DFT results

Calculations on CsBaLuI6 in R3 with PBE yield a density of 4.06 g/cm³ and a cohesive energy of 3.15 eV/atom.
With an independent-particle absorption spectrum (r²SCAN, shifted to HSE06's gap), we obtain for CaEu4Br4F6 in No. 139 (gap: HSE06, wavelength: 589, thickness: 500) a Abbe number of 26.1.
Calculations on CsKVF7 in No. 59 with r2SCAN yield a volume of 17.2 Å³ per atom.
With r²SCAN+U, we obtain for LiMn4O8 in P2/m a volume of 9.8 Å³ per atom. As measured, LiMn4O8 (P213) has a volume of 10.42 Å³/atom (293 K, diffraction).
Calculations on Li3B5O9 in No. 5 with r2SCAN yield a volume of 11.6 Å³ per atom.
Calculations on FeIr2B in No. 62 with r2SCAN yield a formation energy of -0.13 eV per atom.
Calculations on CaDyV2O6 in No. 2 with r²SCAN+U (remark: 4f moments left out; the magnetic order is undecided) yield a largest atomic moment of 1.40 μB, a magnetisation of 0.00 T and a lead of parallel spins over the best other order of -1 meV per magnetic atom.
With r2SCAN, we obtain for Cu2Mn4Te5 in No. 5 a magnetic moment of 0.00 μB per atom.
Calculations on K2NaAlAs2 in No. 72 with r²SCAN+rVV10 yield a density of 2.89 g/cm³, an energy above competing phases of -64 meV/atom and a cohesive energy of 2.87 eV/atom. In the lab, it shows a density of 2.85 g/cm³ (orthorhombic, X-ray density).
With r²SCAN+rVV10, we obtain for GdTe2O5Cl in No. 129 a largest atomic moment of 6.93 μB, a magnetisation of 0.00 T and a lead of parallel spins over the best other order of -1 meV per magnetic atom.
With PBEsol+DMFT at 600 K, we obtain for RhVO4H in No. 10 (double counting: following, kelvin: 600) a magnetic ions' share of the states at the poorer edge of the gap by DMFT, taken as 0 if there is no gap or a wide band sets it of 0.0 %.
Calculations on B2 LuPd with r2SCAN yield a density of 11.72 g/cm³, an energy above competing phases of 7 meV/atom, a cohesive energy of 5.16 eV/atom and a states at Fermi level of 0.52 per eV per atom.
With r2SCAN, we obtain for LiSr2In in No. 225 a density of 3.57 g/cm³, an energy above competing phases of 10 meV/atom, a cohesive energy of 2.22 eV/atom and a states at Fermi level of 0.58 per eV per atom.
With r2SCAN, we obtain for MnFePt2 in P4/mmm a largest atomic moment of 3.93 μB, a magnetisation of 0.00 T, a size of the spin polarisation at Fermi level of 0.0 % and a lead of parallel spins over the best other order of -81 meV per magnetic atom.
Calculations on Mn5Ge3O12 in No. 146 with r²SCAN+rVV10 yield a volume of 10.2 Å³ per atom.
With r2SCAN, we obtain for WNi in No. 141 a density of 15.11 g/cm³, an energy above competing phases of 280 meV/atom, a cohesive energy of 6.08 eV/atom and a states at Fermi level of 0.96 per eV per atom.
With r2SCAN, we obtain for BeB2 (beryllium diboride) in No. 186 a bulk modulus of 171 GPa. Experiment gives BeB2 (P6/mmm) a bulk modulus of 163 GPa (ceramic, contains a small amount of Be2B, sample density 2.25 g/cm3).
With r2SCAN, we obtain for U2B3C2 in No. 65 (remark: the crystal is unstable) an energy given off in reacting with ice of 3.12 eV per molecule.
With PBE, we obtain for Na3NbSe4 in No. 215 a formation energy of -0.97 eV per atom.
With r²SCAN+rVV10, we obtain for K2Pt5Cl12 in No. 2 a density of 5.32 g/cm³ and a cohesive energy of 3.44 eV/atom.
Calculations on FeNbI6 in No. 8 with r²SCAN+U (remark: the magnetic order is undecided) yield a magnetic moment of 0.00 μB per atom.
With PBE, we obtain for marcasite-type ruthenium diarsenide in No. 58 a volume of 17.2 Å³ per atom. Experimentally, it has a volume of 16.61 Å³/atom (diffraction).
With r2SCAN, we obtain for Ta2ZnGa2Al3 in No. 115 a formation energy of -0.26 eV per atom.
With r2SCAN, we obtain for Li2GeCl6 in R-3 a calculated band gap of 3.29 eV.